DFT results

According to r²SCAN, zircon LuVO4 (remark: without LO-TO splitting) has a top zone-centre optical mode of 922 cm-1. Experimentally, it has a highest zone-centre phonon of 901 cm⁻¹ (Raman). At the HSE level, InNbO4 [P21212, no. 18] shows a calculated minimum direct band gap of 3.856 eV. At the r²SCAN level, In5Sn [Cmmm] (remark: doubtful) shows a DOS within ~0.2 eV of EF of 0.411 states/eV per atom. At the GGA-PBEsol level, Pt2Cu [P63/mmc, no. 194] shows a phonon-limited basal-plane resistivity at room temperature of 5.564 uOhm cm, a phonon-limited resistivity along the c axis at room temperature of 8.792 uOhm cm, an electron-phonon coupling constant λ of 0.267 and a 300 K electron mean free path of 10.47 nm. At the PET-MAD-S 1.6 (machine-learned potential) level, chalcopyrite AgGaS2 ([001] axis strained uniaxially by +0.75%) shows a min. optical phonon freq. at Γ (imag. as negative) of 40.43 cm-1. At the PBEsol+D3(BJ) level, Mg3ZnS4 [R-3m, no. 166] shows a formation energy from the elements of -1.52 eV/atom. At the GGA-PBEsol level, CdO [P3m1, no. 156] (remark: without LO-TO splitting) shows a top zone-centre optical mode of 447 cm-1. In the lab, CdO (rocksalt, Fm-3m) shows a highest zone-centre phonon of 262 cm⁻¹ (infrared measurements). At the r2SCAN+rVV10 level, Ge2S3Te [P3m1, no. 156] (remark: without LO-TO splitting) shows a top zone-centre optical mode of 394 cm-1.